Calculations on BiCdPSi (space group I2₁2₁2₁) (uniaxial strain ∥ [010]: +2.4%, transverse dimensions constant) with r²SCAN (remark: without LO-TO splitting) yield a highest zone-center phonon of 403 cm-1.
Calculations on Mg₄ZnO₅ (magnesium zinc oxide) (space group Immm) ((010)-plane biaxial strain: -3%, cell clamped out of plane) with PET-OMat-S (machine-learned potential) yield an energy relative to the unstrained cell of 22.22 meV/atom and a mean in-plane stress, positive in tension of -13.19 GPa.
With r²SCAN, we obtain for ZrZn₂Ga intermetallic (space group I4/mmm) a calculated band gap of 0.00 eV.
With vdW-DF-cx, we obtain for Mg6PtIn2 (space group P-62m) (remark: doubtful) a density of states within about 0.2 eV of the Fermi level of 0.330 states/eV per atom.
Measurements on In2Ga3N5 (alloy, P63mc) find a band gap of 2.05 eV (film, optical transmission). Calculations on In₂Ga₃N₅ (indium gallium nitride) (space group R3m) with r²SCAN50 yield a calculated smallest direct gap of 4.014 eV.
With GGA-PBEsol, we obtain for Al₂Ga₂NP₂Sb (space group Pmm2) (remark: without LO-TO splitting) a highest zone-center phonon of 517 cm-1.
With r²SCAN, we obtain for TiNiCuAl (space group F-43m) a density of states within about 0.2 eV of the Fermi level of 0.476 states/eV per atom, a mean Fermi velocity of 3.305 10⁵ m/s, a shear modulus (Hill average) of 71.63 GPa, a Young's modulus (Hill average) of 187.7 GPa, an elastic constant C11 of 215.1 GPa and an elastic constant C12 of 139.6 GPa.
With r²SCAN, we obtain for Ga₂SiTe (space group I-42d) (uniaxial strain ∥ [001]: +2%) a lattice constant a of 5.873 Å, a lattice constant c of 12.06 Å, a density of 4.710 g/cm³, a mean distance to the nearest neighbour of 2.493 Å, a shortest distance from Ga to its first shell of neighbours of 2.408 Å and a longest distance from Ga to its first shell of neighbours of 2.408 Å.